First-principles data

GGA-PBE run on HfZrN2 (P-6m2) (remark: doubtful) finished: mean Fermi speed = 4.726 10⁵ m/s
GGA-PBEsol run on FeCo2Si (Fm-3m) finished: mean Fermi speed = 2.670 10⁵ m/s, highest spin magnetic moment among all atomic sites = 2.667 μ_B [lab value: ordered moment = 2.6 μB (L2_1 full Heusler, for Fe, 300 K, XMCD at L2)]
r²SCAN run on TaNbAsP (Imm2) (remark: doubtful) finished: mean Fermi speed = 3.258 10⁵ m/s
r²SCAN run on trigonal BaSi2 (P-3m1) (remark: doubtful) finished: mean Fermi speed = 5.709 10⁵ m/s
GGA-PBEsol run on InBi (P63/mmc) (remark: doubtful) finished: mean Fermi speed = 8.189 10⁵ m/s
AM05 run on dhcp La (P63/mmc) (remark: doubtful) finished: mean Fermi speed = 2.515 10⁵ m/s
GGA-PBEsol run on NiAl2 (P-3m1) (remark: doubtful) finished: mean Fermi speed = 5.814 10⁵ m/s
vdW-DF-C09 run on InGaNSb (R3m) (remark: doubtful) finished: mean Fermi speed = 4.579 10⁵ m/s
GGA-PBEsol run on Au3Li (Pm-3m) finished: mean Fermi speed = 8.117 10⁵ m/s
GGA-PBEsol run on Al2Cu (P-3m1) (remark: doubtful) finished: mean Fermi speed = 9.273 10⁵ m/s
DFT-LDA run on CsCl-type MgRh (Pm-3m) finished: mean Fermi speed = 5.570 10⁵ m/s
GGA-PBE run on LiBeIrCu (F-43m) finished: mean Fermi speed = 8.629 10⁵ m/s
GGA-PBEsol run on B2 IrAl (Pm-3m) finished: mean Fermi speed = 4.586 10⁵ m/s
DFT-LDA run on AgInSe2 (P3m1) (remark: doubtful) finished: mean Fermi speed = 2.501 10⁵ m/s
GGA-PBE run on Mg2PdZn (P4/mmm) (remark: doubtful) finished: mean Fermi speed = 9.415 10⁵ m/s
DFT-LDA run on VTiSi2 (Cmmm) finished: mean Fermi speed = 3.249 10⁵ m/s